Simulation summary

According to r2SCAN meta-GGA, the (123) surface of Sc5Zr2Ta3Os10 (space group C2/m) has a surface energy per unit area of 2.80 J/m2. According to r2SCAN meta-GGA, Nd9Pt26B10 (space group I4/mmm) has a modulus of rigidity (G) of 62 GPa and an elastic modulus of 166 GPa. At the HSE06 hybrid DFT level, Hf3Zr3O10Se2 (space group Pc) shows a calculated electronic band gap of 2.48 eV. At the r2SCAN+rVV10 level, Tl₃Si₂₆ (space group P-3m1) shows a crystal density of 3.63 g/cm3, an energy relative to the most stable decomposition products of 45 meV per atom and a density of states at the Fermi level of 0.07 per eV per atom. According to r2SCAN meta-GGA, Be₂GaPN₄ (space group I-4) (spin polarization neglected) has a formation enthalpy of -1.02 eV/atom. According to HSE06 hybrid DFT, Sc₃IrO₇ (space group C222₁) has a calculated smallest direct gap of 1.60 eV and a calculated band gap including spin-orbit coupling of 1.51 eV. At the r2SCAN meta-GGA level, the Zr₄Mn₃Fe₃Si₂ (20-21) surface (space group P-6m2) shows a surface energy per unit area of 2.11 J/m2. At the G0W0 from r2SCAN level, BaHfN₂ (space group P4/nmm) shows a calculated E_g^G₀W₀ of 2.48 eV. Measurements on BaHfN2 (P4/nmm) find a band gap of 2.17 eV (polycrystal, optical absorption edge). At the r2SCAN+U level, LiMn₄(PO₄)₃ (space group Pnma) shows a magnetic moment of 0.00 μ_B/atom. According to r2SCAN+rVV10, HgCdTeS (space group R3m) has a crystal density of 6.60 g/cm3, an energy relative to the most stable decomposition products of 85 meV per atom, an energy of cohesion of 2.30 eV/atom and a density of states at the Fermi level of 0.01 per eV per atom. According to r2SCAN meta-GGA, Ni₆GaSi (space group P4/mmm) has a maximum magnetic moment on an individual atom of 0.28 μB, a J_s of 0.18 T, an absolute DOS spin polarization at E_F of 74 % and a FM stabilisation energy against the most favourable competing order of 13 meV per magnetic atom. According to r2SCAN meta-GGA, Sr₈Ti₇SiO₂₄ (space group Pm-3m) has a magnetic moment of 0.00 μ_B/atom. At the r2SCAN meta-GGA level, the CaO (210) surface (space group I4/m) shows a surface energy per unit area of 0.68 J/m2. Experimentally, CaO (Fm-3m) has a mean surface energy of 1.31 J/m² (296 K, total surface energy, heat of solution). According to r2SCAN+rVV10, Mo₃As₄ (space group P6₃/m) has a compression modulus of 103 GPa. At the r2SCAN meta-GGA level, the Nb₃Re (111) surface (space group Fm-3m) shows a workfunction of 3.67 eV. According to HSEsol, Cs₁₇Pr₁₈CuS₃₆ (space group Amm2) has a crystal density of 4.52 g/cm3 and an energy relative to the most stable decomposition products of 21 meV per atom. According to r2SCAN+rVV10, GdMg₇Hg₂₄SbTe₃₁ (space group R3m) has a crystal density of 7.00 g/cm3, an energy relative to the most stable decomposition products of 32 meV per atom and an energy of cohesion of 2.17 eV/atom. According to r2SCAN meta-GGA, Ni₃Cu₆Ag₂Au₂Al₆ (space group I4/mmm) has a calculated electronic band gap of 0.00 eV. At the r2SCAN meta-GGA level, K₄SnF₃ (space group I-43m) shows a compression modulus of 25 GPa. At the r2SCANh level, Cu₄Mg₈Al₃SiSe₁₆ (space group P-42m) shows an atomic volume of 24.0 Å³ per atom. According to HSE06 hybrid DFT, Hf₁₅RuO₃₂ (space group P1) has a calculated electronic band gap of 2.30 eV. At the r2SCAN meta-GGA level, Mg₃Co₈Ni₁₂B₆ (space group Fm-3m) shows a formation enthalpy of -0.16 eV/atom. At the HSE06 hybrid DFT level, BaSb₂Te₄ (space group R-3m) shows a calculated electronic band gap of 0.74 eV. According to r2SCAN meta-GGA, CmBO3 (space group R-3c) has a maximum magnetic moment on an individual atom of 6.45 μB, a J_s of 0.00 T and a FM stabilisation energy against the most favourable competing order of -6 meV per magnetic atom. According to r2SCAN meta-GGA, BaZn3(NH2)3ClF4 (space group P1) has a crystal density of 3.44 g/cm3, an energy relative to the most stable decomposition products of 77 meV per atom and an energy of cohesion of 3.62 eV/atom. At the r2SCAN+rVV10 level, Nb₂₂Se₅S₆ (space group C2/m) shows a formation enthalpy of -0.69 eV/atom. According to GGA-PBEsol, Hf₃GaPb₂B₃ (space group P321) has a compression modulus of 122 GPa. At the r2SCAN meta-GGA level, the Mg₈MoSn₇Sb₁₅Te (101) surface (space group P1) shows a surface energy per unit area of 0.46 J/m2. At the r2SCAN+rVV10 level, the (001) surface of CsW2O6F (space group C2) shows an E_vac − E_VBM of 6.70 eV. According to r2SCAN meta-GGA, DyRuB₂ (space group Pnma) has an atomic volume of 12.3 Å³ per atom. At the r2SCAN meta-GGA level, CoMn2Rh3O8 (space group R-3m) shows a calculated smallest direct gap of 1.06 eV. According to HSE06, as a correction to r2SCAN+rVV10, the (100) surface of MnTiF8 (space group C2/m) has an ionization energy I from DFT-HSE06 of 11.85 eV and an electron affinity χ of the lowest-energy surface calculated with HSE06 of 8.19 eV.